{"formula": "orthorhombic ZrSi2", "sg": "Cmcm", "case": "at 12 GPa", "xc": "DFT-HSE06", "remark": "without LO-TO splitting", "highest zone-center phonon frequency [cm-1]": 492}
{"formula": "SrSi2-type BaSi2", "case": "(001)-plane biaxial strain: +2.4%", "xc": "PBEsol+D3(BJ)-ATM+SOC", "remark": "without LO-TO splitting", "highest zone-center phonon frequency [cm-1]": 384, "measured": "BaSi2 (orthorhombic, Pnma): highest zone-centre phonon 486 cm⁻¹ (film, Raman microscopy)"}